DFT results

Q: What does HSE06@PBE give for Li2SrNb2O7 (space group Cmcm)?
A: The calculated smallest direct gap is 3.720 eV.

Task: estimate the r2SCAN result for Y2Mn2N3Cl3 (space group #187) (remark: doubtful).
Answer: spin polarisation near the Fermi level 1.46 %

Task: estimate the r2SCAN result for Fe2Se3O9 (space group #176).
Answer: net magnetic moment 0.00 μB per atom

Task: estimate the SevenNet-0+D3(BJ) (machine-learned potential) result for Lu2GaAlO6 (space group #146).
Answer: volume 11.3 Å³ per atom

Task: estimate the WC result for BiRuO3 (space group #161) (+3% biaxial strain in (0001), no Poisson relaxation).
Answer: calculated band gap 0.00 eV

Q: What does LAK give for ScIn3O6 (space group R3) (+1.6% biaxial strain in the (0001) plane, other dimensions held) (remark: doubtful)?
A: The hole mass (harmonic mean over directions) is 2.268 m_e.

Q: What does PBE give for a sheet of ferrous bromide?
A: The work function is 5.18 eV.

Task: estimate the r2SCAN+rVV10 result for indium sulphide (space group #166) ((0001) in-plane biaxial strain of -0.75%).
Answer: energy relative to the unstrained cell 1.280 meV/atom and mean in-plane stress, positive in tension -1.177 GPa

Task: estimate the HSE06 result for BiScAl2O6 (space group #121).
Answer: calculated band gap 3.82 eV

Q: What does PBEsol give for caesium bromide (space group #225) (using the CsCl cell parameters)?
A: The calculated smallest direct gap is 4.630 eV.
When unstrained CsBr (Pm-3m) is measured, the band gap is 7.3 eV.

Q: What does PBEsol give for MgScS2I (space group #119)?
A: The mean electron effective mass is 0.96 electron masses.

Task: estimate the vdW-DF result for CoCu (space group #187) ((10-10) in-plane biaxial strain of +0.8%).
Answer: net magnetic moment 0.79 μB per atom

Q: What does PBE give for Sn3S5Se (space group #156) (remark: doubtful: it includes the strain energy of another functional's geometry)?
A: The formation energy is -0.36 eV per atom.

Q: What does PBE give for WNbP2Br2 (space group #187)?
A: The density of states within about 0.2 eV of the Fermi level is 0.711 states/eV per atom.

Task: estimate the PBE result for AlB2-type VB2 (space group P6/mmm).
Answer: density of states within about 0.2 eV of the Fermi level 0.393 states/eV per atom and mean Fermi velocity 5.040 10⁵ m/s

Task: estimate the PBEsol result for ilmenite zinc tin trioxide.
Answer: volume 11.5 Å³ per atom

Task: estimate the r2SCAN result for VWC (space group #31).
Answer: density of states within about 0.2 eV of the Fermi level 0.510 states/eV per atom

Q: What does PET-OMat-S (machine-learned potential) give for GdPt2AgZn2 (space group Imm2) (+1.2% biaxial strain in the (001) plane)?
A: The volume is 17.8 Å³ per atom.

Task: estimate the PBEsol result for Cd3ZnS4 (space group #6) (+1% biaxial strain in (001), no Poisson relaxation).
Answer: mean distance to the nearest neighbour 2.449 Å, shortest distance from Cd to its first shell of neighbours 2.508 Å and longest distance from Cd to its first shell of neighbours 2.564 Å

Task: estimate the HSE06@PBE result for MgCd2ZnO4 (space group #156).
Answer: calculated band gap 1.48 eV

Q: What does r2SCAN give for MgHg2Te3 (space group I-4m2) (-1.6% uniaxial strain along [110])?
A: The calculated smallest direct gap is 0.440 eV.

Task: estimate the r2SCAN+rVV10 result for NbVReWS8 (space group Pmm2) (remark: doubtful: it includes the strain energy of another functional's geometry).
Answer: formation energy -0.95 eV per atom

Q: What does HSE06@PBE give for rock-salt caesium chloride?
A: The calculated band gap is 6.26 eV.
Experiment gives CsCl (Pm-3m) a band gap of 8.3 eV.

Q: What does PET-OMat-S (machine-learned potential) give for HfGe3O8 (space group #115) (under 12 GPa pressure)?
A: The volume is 11.0 Å³ per atom.

Task: estimate the PBEsol result for Co3Al5 (space group #6).
Answer: formation energy -0.32 eV per atom

Task: estimate the WC result for a sheet of InSb3Se6 (remark: doubtful).
Answer: ionization potential 5.25 eV

Task: estimate the PBEsol result for Heusler Co2FeSn.
Answer: net magnetic moment 1.41 μB per atom
Experimentally, Co2FeSn (Fm-3m) has a saturation moment per atom of 1.295 μB (film, 5 K, magnetometry).

Task: estimate the PET-OMat-S (machine-learned potential) result for MnFe3B4 (space group Pm) (+1% biaxial strain in the (001) plane).
Answer: energy relative to the unstrained cell 2.220 meV/atom and mean in-plane stress, positive in tension 4.371 GPa

Task: estimate the PBE result for ZrTaTe4 (space group P-3m1) (+0.75% uniaxial strain along [11-20]).
Answer: density of states within about 0.2 eV of the Fermi level 0.553 states/eV per atom

Task: estimate the PBEsol result for NbRu (space group #194).
Answer: formation energy 0.21 eV per atom

Q: What does r2SCAN give for Mg4HfSiO8 (space group #12) (under 12 GPa pressure)?
A: The calculated band gap is 4.22 eV.

Q: What does PBEsol give for zinc-blende cadmium(II) telluride (under 2 GPa pressure)?
A: The hole mass (harmonic mean over directions) is 0.150 m_e.
Measurements on CdTe (zincblende, F-43m) at ambient pressure find a hole mass of 0.66 m_e.